Calculated properties

With r2SCAN meta-GGA, we obtain for Cs2CaICl3 (space group #71) a volume of 41 Å³/atom. With MACE-MPA-0+D3(BJ) (machine-learned potential), we obtain for Ge substituting for Se (GeSe) in cinnabar-type HgSe (space group #154) (1/12 substitution) a substitution energy of 1.4 eV. With vdW-DF-C09, we obtain for the (11-20) face of AgAuAl2O4 (space group #187) (film 5.8 angstroms in thickness) a conduction band minimum below the vacuum level of 4.1 eV. Calculations on Ba3Fe2ZnO9 (space group P-3m1) with r2SCAN meta-GGA yield a volume of 12 Å³/atom. Calculations on CaFePC (space group P4/nmm) with HSE06 hybrid DFT yield a magnetic moment per atom of 0.3 μB per atom. With HSE06 hybrid DFT, we obtain for Al substituting for Sn (AlSn) in ZnSnAsSb (space group #24) (1/8 substitution) a computed largest gap near EF of 0.342 eV and a computed energy gap between occupied and unoccupied states of 0.000 eV. Calculations on P substituting for Te (PTe) in ZrInTe (space group #129) (1/8 substitution) with SCAN+rVV10 yield an electronic DOS in a window of about ±0.4 eV centered on the Fermi energy of 0.489 states/eV per atom. With TM, we obtain for OsOCl2 (space group #71) (remark: doubtful) an electronic DOS in a window of about ±0.4 eV centered on the Fermi energy of 0.256 states/eV per atom. With r²SCAN+SOC, we obtain for the (110) face of Rh3Cu4 (space group #139) (film 9.4 angstroms in thickness) an E_surf of 2.2 J/m^2. With DFT-LDA, we obtain for huntite-type LaFe3B4O12 (remark: not the ground state) a computed largest gap near EF of 0.593 eV and a computed energy gap between occupied and unoccupied states of 0.593 eV. Calculations on the (010) surface of SnBiSe3 (space group P21/m) (8.1 Å film) with r2SCAN meta-GGA yield an E_surf of 0.2 J/m^2. With optPBE-vdW, we obtain for V4SbSe8 (space group #216) a magnetic moment per atom of 0.6 μB per atom. With DFT-LDA, we obtain for neutral antisite Cu on the Ag sublattice (Cu_{Ag}) in Ag2CuVTe4 (space group #111) (supercell of 32 atoms) a computed largest gap near EF of 0.353 eV and a computed energy gap between occupied and unoccupied states of 0.353 eV. With r²SCAN+SOC, we obtain for Mg3Y3PdCuGa (space group #174) an electronic DOS in a window of about ±0.4 eV centered on the Fermi energy of 0.676 states/eV per atom. Calculations on La2Ni2GeSi (space group #187) with GGA-PBEsol (remark: without LO-TO splitting) yield a highest phonon wavenumber at q = 0 (without LO–TO splitting) of 317 cm^-1. Calculations on a 2D form of W3Mo2S5Se5 (space group #8) (1-layer) with HISS yield a conduction-band effective mass of 0.34 m0. With r2SCAN meta-GGA, we obtain for NbRh3In2 (space group #123) a unit-cell parameter a of 3.002 Å, a unit-cell parameter c of 10.79 Å, a ρ of 10.79 g/cc, an average nearest-neighbor distance of 2.773 Å and a mean Nb–neighbor distance (8 nearest neighbors) of 2.776 Å. Calculations on Y substituting for Sc in MgSc2Si2 (space group P4/mbm) (1 in 12) with r2SCAN meta-GGA yield a unit-cell parameter a of 6.915 Å, a unit-cell parameter c of 3.954 Å, an average distance from the dopant site to its 6 nearest neighbors of 2.910 Å and a per-atom volume change ΔV/V0 of 1.447 %. Calculations on BeZnTe2 (space group #8) with HISS (remark: doubtful) yield a conduction-band effective mass of 0.37 m0. Calculations on Fr2ScInCl6 (space group Fm-3m) with MS0 yield a conduction-band effective mass of 1.59 m0. With r²SCAN+rVV10, we obtain for the (11-20) face of KZnP (space group #187) (film 6.0 angstroms in thickness) an E_surf of 0.7 J/m^2. With GGA-PBEsol, we obtain for the (110) surface of V2CrCo (space group P4/mmm) (6.1 Å film) an electronic DOS in a window of about ±0.2 eV centered on the Fermi energy of 1.272 states/eV per atom, a spin polarization near EF of -16.73 % and a largest atomic spin magnetic moment of 0.615 μB. With GGA-PBEsol, we obtain for the (111) face of CuSn2 (space group #225) (film 18.5 angstroms in thickness) a computed band gap Eg of 0.0 eV. Calculations on a neutral vacant Si site (VSi) in Mg2LaSi2 (space group #123) (40-atom simulation cell, with respect to the elemental phases) with MS1 (remark: doubtful: it includes the strain energy of another functional's geometry) yield an E_form of 1.2 eV. Calculations on Ni substituting for Al in Nb3Al2C (space group P4132) (1 in 8) with PBEsol+DMFT yield a largest long-lived d-shell local moment in the paramagnetic state of 0.050 μB and a largest instantaneous d-shell magnetic moment of 1.700 μB. Calculations on K substituting for Ca in CaF2 (space group Fm-3m) (25% K) with GGA-PBEsol yield a total magnetization of the cell of 1 μB and a largest atomic spin magnetic moment of 0.127 μB. With r2SCAN meta-GGA, we obtain for rocksalt AgF a volume of 15 Å³/atom. Experimentally, it has a volume of 14.89 Å³/atom (diffraction). With HSE06 hybrid DFT, we obtain for the (010) surface of La3Ru2Cu4 (space group C2/m) (8.4 Å film) a workfunction of 3.2 eV. With HSE06 hybrid DFT, we obtain for the (101) face of Sc2Rh4Pt2B (space group #139) (film 9.2 angstroms in thickness) a computed band gap Eg of 0.0 eV. Calculations on a sheet of In2ZrI6 (space group R-3) (1 layer) with r²SCAN+rVV10 yield a cleavage energy of 0.2 J/m^2. Calculations on the (11-20) face of LaAuGe (space group #187) (film 8.8 angstroms in thickness) with r²SCAN+SOC yield an electronic DOS in a window of about ±0.2 eV centered on the Fermi energy of 0.621 states/eV per atom. Calculations on a neutral vacant Hf site (VHf) (next to 5 Hf, 5 Pd and 5 Si) in HfPdSi (space group #11) (supercell of 36 atoms) with HSE06 hybrid DFT yield an electronic DOS in a window of about ±0.4 eV centered on the Fermi energy of 0.241 states/eV per atom.